First-principles data

With MS2, we obtain for ErPdSb in F-43m, #216 a B0 of 104 GPa.

Calculations on SbSeI in Pnma, #62 (on the r2SCAN+rVV10 structure) with B3LYP yield a calculated band-gap energy of 2.38 eV. In the lab, it shows an optical gap of 1.63 eV (optical absorption).

Calculations on alpha-BeH2 in Ibam, #72 with revPBE+D3 yield an elastic tensor component C33 of 99.9 GPa, an elastic tensor component C44 of 34.8 GPa and an elastic tensor component C66 of 30.8 GPa.

With DFT-PBE, we obtain for TmAu2 in I4/mmm a unit-cell edge length a of 3.702 Å and a lattice constant c of 8.994 Å. In experiments on it, a = 3.648, c = 8.9 Å (MoSi2 type).

With DFT-HSE06, we obtain for L21 Ni2ZrSn a θD of 354 K. Experiment gives it a Debye temperature of 318 K (Heusler).

With r2SCAN+D4, we obtain for GaBr3 in P21/c an atomic volume of 32.6 A^3/atom. When GaBr3 (P21/c) is measured, the volume is 32.76 Å³/atom (diffraction).

Calculations on scacchite (MnCl2) in R-3m with r2SCAN0 yield a calculated band-gap energy of 6.09 eV.

With r2SCAN+D4, we obtain for Co2Si in Pnma, #62 a net magnetization of 0.50 μB per atom.

Calculations on half-Heusler HfPdSn with DFT (LDA) yield a unit-cell edge length a of 6.229 Å. In the lab, it shows a = 6.299 Å (diffraction).

Calculations on B2 ZrRu with SCAN yield an atomic volume of 17.2 A^3/atom. Experimentally, it has a volume of 17.21 Å³/atom (diffraction).

With DFT-PBE, we obtain for wurtz-stannite AgCd2GaS4 a formation energy from the elements of -0.58 eV per atom.

Calculations on L21 Pd2HfAl with revPBE yield a formation energy from the elements of -0.80 eV per atom.

With r2SCAN+rVV10, we obtain for CuFeSe2 in P-42m, #111 a formation energy from the elements of -0.36 eV per atom.

With PBE+D3, we obtain for Cr2N in P-31m, #162 a unit-cell edge length a of 4.735 Å and a lattice constant c of 4.385 Å. Experimentally, Cr2N (P-31m) has a = 4.759 Å (hexagonal).

Calculations on RuIn3 in P4_2/mnm, #136 with r2SCANh yield a formation energy from the elements of -0.31 eV per atom.

Calculations on rock-salt HfN in Fm-3m with HSEsol yield a θD of 524 K. Experiment gives it a Debye temperature of 291 K (NaCl type, 298 K, diffraction, X-ray Debye-Waller factors).